Simulation summary

| formula | symmetry | case | functional | remark | volume [Å³ per atom] | lab value |
|---|---|---|---|---|---|---|
| Al$_6$Pb$_5$ | #167 | - | r²SCAN | - | 27.1 | - |
| Y3PdAg2 | P4/mmm | - | BEEF-vdW | - | 23.7 | - |
| MoW$_3$O$_{12}$ | #6 | - | GGA-PBEsol | - | 13.9 | - |
| MoWGe$_4$ | #65 | - | PET-OMAD-S (machine-learned potential) | - | 14.8 | - |
| SnSi5 | Imm2 | -3% uniaxial strain along [001] | GGA-PBEsol | - | 21.8 | - |
| VSb$_2$ | #140 | -1% biaxial strain in the (110) plane | r2SCAN+D3(BJ) | - | 19.3 | unstrained VSb2 (I4/mcm): volume 20.18 Å³/atom (293 K, diffraction) |
| wurtzite GaN | P63mc | -1.2% uniaxial strain along [1-100] | GFN1-xTB (tight binding) | - | 12.9 | unstrained GaN (P63mc): volume 11.52 Å³/atom (diffraction) |
| CdSbP | #24 | - | r²SCAN | - | 26.6 | - |
| HgYOSe | C2 | - | r²SCAN | doubtful | 21.6 | - |
| V$_3$SnC$_2$ | #194 | - | HSE | - | 11.5 | - |
| Mg$_3$BN$_3$ | #123 | at 10 GPa | r²SCAN | - | 9.9 | Mg3BN3 (P63/mmc) at ambient pressure: volume 12.46 Å³/atom (diffraction) |
| Ta$_2$W$_4$Mo | #166 | - | BEEF-vdW | - | 16.7 | - |
| NbMo$_3$S$_8$ | #160 | - | rVV10 | - | 18.7 | - |
| CsRb2InBrCl3 | Pm | - | r²SCAN | - | 38.4 | - |
| WAs | #129 | - | LAK | - | 16.0 | - |
| BaGaBO$_3$F$_2$ | #176 | - | r²SCAN | - | 12.4 | volume 12.54 Å³/atom (diffraction) |
| SrAuSi$_3$ | #42 | - | HSE | - | 19.4 | - |
| Ni$_4$ZnSb | #12 | - | SOGGA | - | 12.1 | - |
| LiCo2GaS4 | I-42m | - | r²SCAN | - | 19.0 | - |
| NiBi$_2$ | #12 | - | PET-OMat-S (machine-learned potential) | - | 24.2 | - |
| Cd$_2$Sn$_2$PAs$_3$ | #5 | - | DFT-LDA | - | 26.4 | - |
| SrZn$_2$F$_6$ | #12 | -2.4% biaxial strain in the (001) plane | SevenNet-l3i5+D3(BJ) (machine-learned potential) | - | 14.7 | - |
| TaMoVCrC$_2$ | #99 | -2% uniaxial strain along [110] | MS-PBEl | - | 11.3 | - |
| NaLi$_3$Be$_2$S$_4$ | #8 | - | GGA-PBEsol | - | 15.4 | - |